Computed values

Cu3N (copper nitride) (space group No. 221) by PET-OMat-S (machine-learned potential) -> bulk modulus 123 GPa; vs measured: bulk modulus = 114 GPa (powder, synchrotron X-ray diffraction in a diamond anvil cell)
Ga7PAs4Sb2 (space group No. 160), in the In7PAs4Sb2 lattice by DFT (PBEsol) -> bulk modulus 19 GPa
Zn7HgSe7Te (space group P3m1) by PET-OMat-S (machine-learned potential) -> bulk modulus 51 GPa
IrNiCoCu (space group No. 156) by SevenNet-l3i5 (machine-learned potential) -> bulk modulus 200 GPa
Pb3F4Br2 (space group P-3m1) by DFT-LDA -> bulk modulus 47 GPa
VSi4C4Sn (space group Cm) by SevenNet-0 (machine-learned potential) -> bulk modulus 165 GPa
GdCN2F (space group No. 63) by DFT (PBEsol) -> bulk modulus 86 GPa
Y2Pt6B (space group Fm-3m) by PET-MAD-S 1.6 (machine-learned potential) (remark: doubtful: the cell is unstable against strain in DFT) -> bulk modulus 166 GPa
KSbCl4 (space group C2/m) by rev-vdW-DF2 -> bulk modulus 16 GPa
Cd3GeO4 (space group P1) by SevenNet-0 (machine-learned potential) -> bulk modulus 49 GPa
KIrTe2 (space group No. 164) by Hartree-Fock+SOC -> bulk modulus 46 GPa
CaSnSeO6 (space group No. 149) by r2SCAN meta-GGA -> bulk modulus 114 GPa
VCr7 (space group No. 123) by r2SCAN meta-GGA -> bulk modulus 269 GPa
Co7Ga (space group No. 139) by DFT (PBEsol) -> bulk modulus 231 GPa
GeIrSi (space group Pnma) by PET-OMat-S (machine-learned potential) -> bulk modulus 152 GPa
Ti2MnRh2CuGa2 (space group No. 115) by HSE06 hybrid DFT -> bulk modulus 194 GPa
Sc2GeS4 (space group No. 12) by MACE-MPA-0 (machine-learned potential) -> bulk modulus 56 GPa
CaSn2Bi2 (space group No. 166) by DFT (PBEsol) -> bulk modulus 40 GPa
Mn2CrGa3 (space group No. 123) by PET-OMat-S (machine-learned potential) (remark: not the ground state) -> bulk modulus 93 GPa
TaRuN (space group No. 129) by MACE-MPA-0 (machine-learned potential) (remark: doubtful: it relaxed to a cell whose proportions differ from the given one's by over 8%) -> bulk modulus 256 GPa
Sc4TiCd5 (space group No. 123) by MACE-MPA-0 (machine-learned potential) -> bulk modulus 67 GPa
InPd6Te (space group No. 123) by DFT (PBEsol) -> bulk modulus 169 GPa
Ba2GeO4 (barium orthogermanate) (space group No. 40) by MACE-MPA-0 (machine-learned potential) -> bulk modulus 61 GPa
TaWNb2Si4As4 (space group No. 107) by r2SCAN meta-GGA -> bulk modulus 170 GPa